First-principles data

| formula | space group | case | functional | remark | result | observed |
|---|---|---|---|---|---|---|
| SnPbGe2F8 | #1 | - | SevenNet-l3i5 (machine-learned potential) | doubtful: it includes the strain energy of another functional's geometry | E_mix (ref. SnGeF4 and PbGeF4, both P21) 3.105 meV/atom | - |
| TiS | P63/mmc | (10-10) surface, 5.5 Å film | DFT (r2SCAN) | - | work function φ 3.96 eV | - |
| rhombohedral chromium trichloride | - | 2D sheet, 1-layer-thick film | rVV10 | - | computed electronic band gap 1.88 eV | CrCl3 (2D monolayer of edge-sharing CrCl6 octahedra, R-3): band gap = 2.68 eV (monolayer, film, 4.3 K, scanning tunnelling spectroscopy) |
| 4H-Ge | P63/mmc | neutral Ge vacancy (site 1 of 2), 72-atom cell, from the pure elements | r2SCAN+rVV10 | doubtful: it includes the strain energy of another functional's geometry | defect formation enthalpy ΔH_f 2.55 eV | - |
| geikielite (MgTiO3) | R-3 | - | DFT (r2SCAN) | - | lattice parameter a 5.055 Å; c-axis lattice parameter 13.87 Å | a = 5.054, c = 13.905 Å (geikielite, powder, 298 K, after cooling from 890 C, X-ray diffraction) |
| L12 NbCo3 | - | neutral Co_Nb, in the cobalt-rich limit, using a cell of 32 atoms | DFT-PBEsol | - | defect formation enthalpy ΔH_f 1.11 eV | - |
| MgSn3O4 | - | 2D sheet | HSE06@PBE | doubtful | CBM depth below vacuum 2.50 eV | - |
| SnGeSi | P3m1 | neutral Si-on-Sn antisite (next to 1 Ge and 3 Si), 36-atom cell, from the pure elements | DFT (r2SCAN) | doubtful: it includes the strain energy of another functional's geometry | defect formation enthalpy ΔH_f 0.11 eV | - |
| ordered Ga0.6Al0.4As0.6P0.4 | #8 | - | DFT-PBE | - | E_form -0.46 eV atom⁻¹ | - |
| TiTaAl6 | #12 | - | DFT-PBE | doubtful: it includes the strain energy of another functional's geometry | E_form -0.37 eV atom⁻¹ | - |
| 2H-tungsten diselenide | #194 | neutral H_i, (0001)-oriented, in-plane biaxial strain of +0.8%, supercell size 24 atoms | SCAN | doubtful | total magnetic moment per cell 0.013 Bohr magnetons; maximum local spin moment 0.003 Bohr magnetons | - |
| Ge3H | - | 2D sheet | revPBE | - | ionization potential 4.30 eV | - |